Calculated properties

1. trigonal Al$_{2}$NP (space group P3m1), ε$_{biax}$ = +1% in the (0001) plane: HSE06 calculated band gap 0.77 eV
2. CaPtWO6 (space group P312), on the lattice of SrPtWO6: r2SCAN0+SOC calculated band gap 4.26 eV
3. Ti2TaPb (space group P4/mmm): TM calculated band gap 0.00 eV
4. Cu$_{2}$In$_{2}$SSe$_{2}$Te (space group C2): HSE06 calculated band gap 0.88 eV
5. Bi4PdRh (space group P2/m): HSEsol calculated band gap 0.00 eV
6. triclinic K$_{2}$SnSe$_{3}$ (space group P$\bar{1}$), under biaxial strain of -1.5% in the (001) plane, other dimensions fixed: HSE06 calculated band gap 2.64 eV
7. zinc-blende MgTe: GW (G₀W₀@r2SCAN) calculated band gap 4.00 eV [experiment: band gap 3.6 eV]
8. trigonal Pb$_{4}$CGe$_{3}$ (space group P3m1): HSE06 calculated band gap 0.00 eV
9. orthorhombic CuGeO$_{3}$, ε$_{biax}$ = -0.5% in the (001) plane: HSE06+D3(BJ) (remark: not the ground state) calculated band gap 3.42 eV [experiment: unstrained CuGeO3 (orthorhombic chain germanate, Pmma): band gap 3.5 eV (optical absorption)]
10. tetragonal TaNbAgNi (space group P4mm): rSCAN calculated band gap 0.00 eV
11. triclinic SnGe$_{7}$Si$_{4}$ (space group P1), ε$_{biax}$ = -1.6% in the (001) plane: HISS+SOC calculated band gap 0.95 eV
12. AgGaTe2 (space group C2): PBEsol calculated band gap 0.00 eV [experiment: AgGaTe2 (chalcopyrite, I-42d): band gap 1.32 eV (300 K)]